Task: estimate the PBEsol result for EuGe2-type BaSi$_{2}$.
Answer: bulk elastic modulus 58 GPa
Experimentally, BaSi2 (Pnma) has a bulk modulus of 27.9 GPa.

Task: estimate the MACE-MPA-0 (machine-learned potential) result for Al$_{2}$Pt$_{2}$LaB [P4/mmm].
Answer: bulk elastic modulus 118 GPa